{"formula": "trigonal InGa3PSb3", "sg": "P3m1, no. 156", "case": "uniaxial strain ∥ [1-100]: -2%", "xc": "r2SCAN meta-GGA", "lattice constant a [Å]": 4.226, "lattice constant c [Å]": 14.23, "density [g/cm³]": 5.362, "mean distance to the nearest neighbour [Å]": 2.585, "shortest distance from Sb to its first shell of neighbours [Å]": 2.614, "longest distance from Sb to its first shell of neighbours [Å]": 2.739}
{"formula": "monoclinic B5N2P2As", "sg": "Cm, no. 8", "xc": "GFN1-xTB (tight binding)", "electron effective mass [m_e]": 0.58}
{"formula": "wolframite InTaO4", "sg": "P2/c", "case": "-1% uniaxial strain along [010]", "experiment": "unstrained InTaO4 (P2/c): highest zone-centre phonon = 829 cm⁻¹ (powder, Raman scattering)", "xc": "DFT (PBEsol)", "remark": "without LO-TO splitting", "highest zone-center phonon [cm-1]": 805}
{"formula": "rhombohedral RbMoF6", "sg": "R-3, no. 148", "xc": "HSE03", "remark": "without LO-TO splitting", "highest zone-center phonon [cm-1]": 686}
{"formula": "tetragonal Cd3HgTe4", "sg": "P-4m2, no. 115", "xc": "DFT (PBEsol)", "bulk modulus [GPa]": 42}
{"formula": "tetragonal CGe3", "sg": "P-4m2, no. 115", "xc": "HSE06 hybrid DFT", "density of states within about 0.2 eV of the Fermi level [states/eV per atom]": 0.023}
{"formula": "monoclinic Ag4SnSb", "sg": "C2/m, no. 12", "xc": "HSE06 hybrid DFT", "formation energy [eV/atom]": 0.02}
{"formula": "monoclinic La2H2Te2SeS", "sg": "Pm, no. 6", "xc": "HSE06 hybrid DFT", "calculated band gap [eV]": 2.76}
{"formula": "tetragonal Hf2Ni2AlSb", "sg": "I-42d, no. 122", "xc": "DFT (PBEsol)", "bulk modulus [GPa]": 141}
{"formula": "LaAuSe2", "sg": "Pnnm", "case": "-3% biaxial strain in the (010) plane", "xc": "PET-OMat-S+D3(BJ) (machine-learned potential)", "remark": "without LO-TO splitting", "highest zone-center phonon [cm-1]": 226}
{"formula": "orthorhombic Hf3ZrCN3", "sg": "Immm, no. 71", "xc": "SCAN+rVV10", "density of states within about 0.2 eV of the Fermi level [states/eV per atom]": 0.249}
{"formula": "rhombohedral InGaAsP", "sg": "R3m, no. 160", "xc": "DFT (PBEsol)", "volume [Å³/atom]": 24.3}
{"formula": "orthorhombic Cd2OSe", "sg": "Fdd2, no. 43", "xc": "r2SCAN meta-GGA", "density [g/cm³]": 6.158, "mean distance to the nearest neighbour [Å]": 2.320, "lattice constant a [Å]": 7.932, "lattice constant b [Å]": 7.934, "lattice constant c [Å]": 10.96, "mean distance from the Cd site to its 2 nearest neighbours [Å]": 2.209}
{"formula": "orthorhombic MgAlInS4", "sg": "P222, no. 16", "xc": "AM05", "mean electronic relative permittivity": 4.963, "long-wavelength refractive index (mean over directions)": 2.228}
{"formula": "2H-tin disulfide", "sg": "P-3m1, no. 164", "xc": "DFT-LDA", "remark": "doubtful: it relaxed to a cell whose proportions differ from the given one's by over 8%", "lowest optical phonon at the zone centre (negative if imaginary) [cm⁻¹]": 208.0}
{"formula": "Nd2Ni2Ga", "sg": "Immm", "xc": "LDA+U+SOC", "density of states within about 0.2 eV of the Fermi level [states/eV per atom]": 0.755, "largest spin moment on one atom [μB]": 2.853, "largest orbital moment on one atom, in size [μB]": 4.088}
{"formula": "trigonal GaGeO3", "sg": "P-31m, no. 162", "xc": "DFT-LDA", "volume [Å³/atom]": 12.1}
{"formula": "rhombohedral HfZrAsP", "sg": "R3m, no. 160", "xc": "PET-OMat-S (machine-learned potential)", "lowest optical phonon at the zone centre (negative if imaginary) [cm⁻¹]": 136.7}
{"formula": "La4Lu2O9", "sg": "P-3m1", "xc": "MACE-MPA-0 (machine-learned potential)", "remark": "without LO-TO splitting", "highest zone-center phonon [cm-1]": 531}
{"formula": "monoclinic K2HgPbO4", "sg": "P2/m, no. 10", "xc": "DFT-LDA", "remark": "doubtful: it includes the strain energy of another functional's geometry", "formation energy [eV/atom]": -1.30}
{"formula": "B2 RuAl", "sg": "Pm-3m", "case": "-0.75% biaxial strain in the (110) plane", "experiment": "unstrained RuAl (Pm-3m): volume = 13.39 Å³/atom (diffraction)", "xc": "vdW-DF3-opt2", "volume [Å³/atom]": 13.2}
{"formula": "hexagonal NbMo3Ru4", "sg": "P-6m2, no. 187", "xc": "OFR2", "density of states within about 0.2 eV of the Fermi level [states/eV per atom]": 0.968}
{"formula": "orthorhombic Ga3AlAs2Sb2", "sg": "Pmm2, no. 25", "xc": "DFT-LDA", "remark": "without LO-TO splitting", "highest zone-center phonon [cm-1]": 357}
{"formula": "monoclinic Sn3Te2I2", "sg": "C2/m, no. 12", "xc": "r2SCAN+rVV10", "density [g/cm³]": 5.612, "mean distance to the nearest neighbour [Å]": 3.054, "lattice constant a [Å]": 14.82, "lattice constant b [Å]": 4.482, "lattice constant c [Å]": 7.792, "β of the conventional cell [°]": 98.56}
{"formula": "BaHfS3", "sg": "R-3c", "xc": "DFT-LDA", "remark": "doubtful: it includes the strain energy of another functional's geometry", "formation energy [eV/atom]": -2.01}
{"formula": "rhombohedral C5P4", "sg": "R3c, no. 161", "xc": "r2SCAN+D3(BJ)", "remark": "without LO-TO splitting", "highest zone-center phonon [cm-1]": 1556}
{"formula": "ZnGa2GeN4", "sg": "Pmm2", "experiment": "ZnGa2GeN4 (alloy, P63mc): band gap = 3.02 eV", "xc": "WC", "calculated band gap [eV]": 0.41}
{"formula": "tetragonal Hf2TaMo3", "sg": "P4mm, no. 99", "xc": "HSE06 hybrid DFT", "volume [Å³/atom]": 17.8}
{"formula": "rhombohedral MgLu2RhO6", "sg": "R-3, no. 148", "xc": "SevenNet-l3i5 (machine-learned potential)", "volume [Å³/atom]": 11.9}
{"formula": "triclinic CaAuF5", "sg": "P-1, no. 2", "xc": "HSE06 hybrid DFT", "volume [Å³/atom]": 18.6}
{"formula": "monoclinic Ba2AgAuO4", "sg": "C2/m, no. 12", "xc": "PBE0+SOC", "lowest optical phonon at the zone centre (negative if imaginary) [cm⁻¹]": 44.28}
{"formula": "Pb2Hg4Se3S3", "sg": "P1", "case": "+1% biaxial strain in the (001) plane", "xc": "DD-r2SCANH", "calculated band gap [eV]": 1.99}